Ag2Cu3 in P4/mmm by PBEsol → cell volume per atom 13.5 Å³/atom
TiNb4C4 in I4/m, (0 0 1) surface, thickness t = 4.4 Å by PBEsol → electronic DOS in a window of about ±0.2 eV centered on the Fermi energy 0.508 states/eV per atom
Sr5Al6 in P-6m2, neutral Sr vacancy (14-fold site), 33 atoms per supercell by HSE06 → electronic DOS in a window of about ±0.4 eV centered on the Fermi energy 0.546 states/eV per atom
Ni5O8 in C2/m, (1 0 0) surface, thickness t = 9.0 Å by r2SCAN+rVV10 (remark: not the ground state) → E_vac − E_VBM 5.51 eV
In4PAs3 in Cm, (010) surface, 10.7 Å film by LDA → CBM depth below vacuum 4.36 eV
CsSn2Br5 in I4/mcm by PBEsol → cell volume per atom 33.1 Å³/atom [experiment: volume 34.36 Å³/atom (diffraction)]
KMnF3 in Pnma, Ni substituting for Mn, 1 in 8 by HSE06 (remark: not the ground state) → unit cell dimension a 5.908 Å, length of lattice vector b 8.389 Å, unit-cell parameter c 5.919 Å, mean dopant-site bond length (CN = 6) 2.030 Å, ΔV_atom/V_atom -1.372 %
GaS2 in P-1, ultrathin sheet, 3-layer slab by HSE06+D3 → CBM depth below vacuum 3.51 eV
Co5Cu2 in C2/m by PBEsol → computed bandgap energy 0.00 eV
BaZnGe, thin (11-20)-oriented layer, thickness ~9 Å, Sr replacing the outermost Ba atoms by r2SCAN-L → E_vac − E_VBM 3.54 eV
V3Se3S in Cm by MS-PBEl (remark: doubtful: it includes the strain energy of another functional's geometry) → E_form -0.92 eV/atom
BiInSe3 in Pnma, (1 0 0) surface, thickness t = 9.8 Å by HSE06 → computed Eg (direct) 1.561 eV
ScMn4P2 in P4_2/mnm by r2SCAN → unit cell dimension a 6.768 Å, unit-cell parameter c 3.661 Å, ρ 6.469 g/cm³, average nearest-neighbor distance ⟨dNN⟩ 2.295 Å, minimum distance between any two atoms 2.220 Å
CdSn3Se4 in R-3m, neutral Se-on-Sn antisite defect (site 2 of 2), 32 atoms per supercell by HSE06 → computed widest band gap in the vicinity of the Fermi level 0.248 eV, computed HOMO-LUMO energy gap ΔEHL 0.248 eV
yttrium sesquitelluride in Fddd, (0 0 1) surface, thickness t = 19.3 Å by vdW-DF3-opt2 → CBM depth below vacuum 4.33 eV
Ag3CuIn4Te8 in P-4, Tl substituting for In (site 2 of 3), 1 in 8 by AM05 → computed HOMO-LUMO energy gap ΔEHL 0.024 eV